We ran r²SCAN (on a learned potential's structures, which DFT didn't relax again where its forces were small, with any size correction from that potential's own relaxations) on Sr3ScGaO6 [No. 167] (ion: H, by: interstitial, directions: 3) and found that its hydrogen interstitial migration energy for three-dimensional diffusion is 0.78 eV.
We ran r²SCAN+rVV10 on WMo2S6 [No. 63] and found that its calculated energy gap is 1.05 eV.
When the (210) surface of ThIrZn [Pnma] is calculated with RPBE (remark: on (210), nearest to Ir and Th), the final-state energy E_FS for CH4 dissociation (adjacent fragments, RPBE) is 0.77 eV.
When YZrTe(112) [No. 139] is calculated with r²SCAN+rVV10, the WF is 3.37 eV.
When V2Mo5S13 [No. 146] is calculated with r2SCAN, the E_form is -1.01 eV atom⁻¹.
When WNiP [No. 62] is calculated with r2SCAN, the magnetic moment is 0.00 μ_B/atom.
We ran our DFT code (r²SCAN) on ZnTe with a CdTe content of 10% and arsenic doping of 10^16.6 cm⁻³, for a growth temperature of 500 °C and an anion share of 0.5 and found that its log10 of the p-type carrier density in 1/cm³ is 16.85 and its dopant supersaturation is -0.764 eV.
When Ni2CuSb(110) [No. 225] (no spin) is calculated with r2SCAN, the specific surface energy is 1.08 J/m².
When Pd(111), 200 °C is calculated with RPBE, the ε_d is -1.72 eV and the minimum site-exchange energy with the second layer is 0.00 eV.
We ran r2SCAN on Rb2Li3InS4 [No. 93] and found that its ρ is 3.07 g/cm^3, its formation energy with respect to competing phases is -27 meV atom⁻¹ and its atomization energy per atom is 3.43 eV atom⁻¹.
We ran r2SCAN on SrNi3Zn2 [Cmmm] and found that its volume per atom is 15.4 Å³ per atom.
When MgRhCu4 [No. 65] is calculated with PBE, the calculated energy gap is 0.00 eV.
When HoRuSi(101) [No. 62] is calculated with PET-MAD, the MLIP transition-state energy for N2 dissociation on MLIP-relaxed structures is -0.02 eV, the E_ads(N2, molecular) (MLIP energies and geometries) is -1.27 eV and the MLIP energy of adjacent coadsorbed N2 fragments (MLIP-relaxed structures) is -1.33 eV.
When PtGa(10-10) [No. 194] is calculated with r2SCAN, the specific surface energy is 1.07 J/m².
When the Cl/H-terminated Si surface made up of Cl-Si-Si-H dimers is calculated with VASP (PBE, half hole), the Si 2p chemical shift for the left atom is 0.83 eV and the Si 2p core-level shift of the right atom is 0.19 eV.
When LuPdTe [No. 216] is calculated with r²SCAN+rVV10, the magnetic moment is 0.00 μ_B/atom.
When Zn3Be2Te5 [No. 5] is calculated with HSE06, the calculated minimum direct energy gap is 3.01 eV, the ρ is 5.42 g/cm^3 and the formation energy with respect to competing phases is 12 meV atom⁻¹. As measured, Zn3Be2Te5 (alloy, F-43m) has a smallest direct gap of 2.97 eV (film, doped, 295 K, optical absorption edge).
We ran PBE on RbLiIr4B4 [No. 123] and found that its ρ is 9.68 g/cm^3, its formation energy with respect to competing phases is 3 meV atom⁻¹, its atomization energy per atom is 5.95 eV atom⁻¹ and its DOS(E_F) is 0.13 per eV per atom.
When MgIrSn [No. 216] is calculated with r2SCAN, the magnetic moment is 0.00 μ_B/atom.
We ran r²SCAN+rVV10 on monoclinic AlNbO4 and found that its ρ is 4.35 g/cm^3, its formation energy with respect to competing phases is 6 meV atom⁻¹ and its atomization energy per atom is 6.78 eV atom⁻¹.
When MgBH(0001) [No. 166] is calculated with r2SCAN, the specific surface energy is 0.07 J/m².
When diamond cubic Si [No. 227] is calculated with TASK, the TASK-calculated energy separation between the lowest direct gap and the fundamental gap is 1.75 eV.
When KSiHSe [No. 12] is calculated with r2SCAN, the volume per atom is 22.8 Å³ per atom.
When Gd6N [No. 162] is calculated with r2SCAN, the largest local moment is 7.15 Bohr magnetons, the magnetization is 0.00 T, the magnitude of the spin polarization at the Fermi level is 0.0 % and the E(lowest non-FM order) − E(FM) is -13 meV per magnetic atom.